Task: estimate the GGA-PBEsol result for Al4CuRu (R-3m).
Answer: average volume per atom 16.2 A^3/atom

Q: What does r²SCAN give for PbK6GeSe6 (Cm)?
A: The average volume per atom is 33.6 A^3/atom.

Measurements on unstrained Ag3AsO4 (P-43n) find a volume of 14.31 Å³/atom (diffraction).
Task: estimate the GGA-PBEsol result for Ag3AsO4 (P-43n) (+1% biaxial strain in the (001) plane).
Answer: average volume per atom 14.2 A^3/atom

Task: estimate the GGA-PBEsol result for InMgIBrCl (Pmmm).
Answer: average volume per atom 29.4 A^3/atom

Task: estimate the HSE06 result for ordered CdGe0.5Si0.5As2 (I-4) (at 3 GPa).
Answer: average volume per atom 23.6 A^3/atom

Task: estimate the r²SCAN result for BiYRb2S4 (P2/m) (at 4 GPa).
Answer: average volume per atom 26.1 A^3/atom

Task: estimate the HSE06 result for AlGaSSe2 (Cc).
Answer: average volume per atom 24.5 A^3/atom

Task: estimate the vdW-DF3-opt2 result for SnTeSe (P1).
Answer: average volume per atom 28.0 A^3/atom